AgC2N3 in Pnma, at 8 GPa by DFT-r2SCAN → lattice constant a 15.94 Å, b lattice parameter 3.115 Å, cell length c 5.579 Å, density ρ 4.169 g/cm³, mean nearest-neighbor separation 1.344 Å, minimum first-shell distance around C 1.168 Å [experimental value: AgC2N3 (Pnma): a = 16.133, b = 3.612, c = 5.983 Å (diffraction, on the paper's own axes)]